1. NbW₆Mo (space group P4/mmm, No. 123), Ta_Nb center, substituted fraction x = 1/4: optB88-vdW density of states within about 0.4 eV of the Fermi level 0.448 states/eV per atom
2. Sc₃Zr₃MnAs₂ (space group P31m, No. 157): BEEF-vdW density of states within about 0.4 eV of the Fermi level 1.159 states/eV per atom
3. Ca₃Zn₂Ga (space group P4/mmm, No. 123), (110) facet, 10.2 Å thick: N12 (remark: doubtful) density of states within about 0.2 eV of the Fermi level 0.622 states/eV per atom
4. Li3Tl (space group Fm-3m), neutral O interstitial, 32-atom cell, Li-rich: HSE06 (remark: doubtful: it includes the strain energy of another functional's geometry) defect formation energy -3.3 eV
5. Ag2SiTe3 (space group Imm2), (010) surface, 19.4 Å film: mBEEF (remark: doubtful: it includes the strain energy of another functional's geometry) surface energy 0.1 J/m2
6. Y4AlGa3O12 (space group P-1): r²SCAN energy of formation -3.2 eV/atom
7. Y₂RuCo, slab cut parallel to the (110) plane, thickness ≈ 7 Å: r²SCAN net moment 0.4 μB/atom
8. NbSn₄S₈Se₂ (space group P3̄m1, No. 164), Pb_Sn center (next to 3 S and 3 Se), substituted fraction x = 1/16: r2SCAN+rVV10 substitution energy 1.3 eV
9. WFePd6 (space group P4/mmm), Ni substituting for Fe, 1 in 4: MACE-MPA-0 (machine-learned potential) substitution energy 0.0 eV
10. CsCoC4O4 (space group I-4), neutral Co vacancy, 40-atom cell: DD-PBE0 computed widest gap near the Fermi level 3.671 eV, computed gap between filled and empty levels 2.630 eV, net spin moment of the cell 1 μB, largest spin moment on one atom 0.041 μB
11. TiIr3 (space group P63/mmc): PBEsol elastic constant C33 609.4 GPa, elastic constant C44 143.8 GPa, Poisson's ratio (Hill average) 0.270, longitudinal speed of sound in a polycrystal 5.482 km/s, transverse speed of sound in a polycrystal 3.077 km/s, elastic Debye temperature 421.8 K
12. Hg₄SeTe₃ (space group Pmn2₁, No. 31), V_Te× center (site 2 of 2), 32-atom supercell, referenced to the pure elements: LDA (remark: doubtful: it includes the strain energy of another functional's geometry) defect formation energy 2.6 eV
13. TaVO5 (space group Pnma), Ge substituting for O (site 3 of 4), 1 in 20: PBEsol net spin moment of the cell 1.999 μB
14. Zr₂TiNbN₄ (space group P4mm, No. 99), Cl_N center (next to 4 Nb, 1 Ti and 1 Zr), substituted fraction x = 1/16: HSE06 density of states within about 0.4 eV of the Fermi level 0.315 states/eV per atom
15. cubic Laves phase TiCo₂, Ca_Ti center, substituted fraction x = 1/8: LDA (remark: doubtful: it includes the strain energy of another functional's geometry) substitution energy 1.8 eV
16. U₂Co₂Sn (space group P4/mbm, No. 127): PBEsol lattice constant a 7.223 Å, lattice constant c 3.345 Å, density 13.56 g/cm³, mean distance to the nearest neighbour 2.672 Å, mean distance from Co to its 9 nearest neighbours 2.739 Å; vs measured: a = 7.208 Å (X-ray diffraction)